Calculated properties

Mo2VTiO6 (R3)
functional: PBEsol+DMFT
largest persistent d-electron local moment in the paramagnet: 1.522 μB
max. d-shell μ_inst: 2.121 μB

Cu6Co3TiZr2 (Fmmm), +0.8% isotropic strain within the (001) plane
functional: HISS
near-Fermi-level density of states (DOS, window half-width ≈ 0.4 eV): 0.248 states/eV per atom

Sn5GaMn6Zr (P-6m2), using the ZrMn6GaPb5 cell parameters
functional: optPBE-vdW
total magnetic moment per atom: 1.05 μB/atom

HfNb3Co8Ru4 (Pm-3m)
functional: rMS-RPBEl
near-Fermi-level density of states (DOS, window half-width ≈ 0.4 eV): 1.096 states/eV per atom
DOS spin polarization near E_F: -23.36 %
highest spin magnetic moment among all atomic sites: 1.539 μB

Ti4SnN2 (Cmcm)
functional: r²SCAN
near-Fermi-level density of states (DOS, window half-width ≈ 0.4 eV): 0.514 states/eV per atom

CuPt2Mo (I4/mmm)
functional: LDA
near-Fermi-level density of states (DOS, window half-width ≈ 0.2 eV): 0.825 states/eV per atom
average band velocity magnitude at E_F: 3.023 10⁵ m/s

CoFeVTi (F-43m), -0.8% isotropic strain within the (001) plane
functional: PBEsol+DMFT
largest persistent d-electron local moment in the paramagnet: 0.686 μB
max. d-shell μ_inst: 1.947 μB
quasiparticle mass enhancement 1/Z: 1.918

PbRb2F2I4 (I4/mmm)
functional: HSE
computed VBM–CBM gap: 1.30 eV

Ni2SrP2 (I4/mmm)
functional: r²SCAN
a: 3.886 Å
unit-cell parameter c: 11.13 Å
density: 5.275 g/cm³
mean nearest-neighbor separation: 2.429 Å

Cd3PbS4 (Pm)
functional: LAK
harmonic mean of the directional hole effective masses: 0.922 mₑ

RuLiS3 (R-3)
functional: r²SCAN
density: 3.923 g/cm³
mean nearest-neighbor separation: 2.365 Å
a: 6.260 Å
unit-cell parameter c: 15.28 Å
avg. NN distance at the S site (5 neighbors): 2.555 Å

C20H18 (C2), at 4.5 GPa
functional: r2SCAN+D3(BJ)
cell volume per atom: 7.1 Å3/atom
experimental value: C20H18 (C2) at ambient pressure: volume = 9.16 Å³/atom (130 K, diffraction)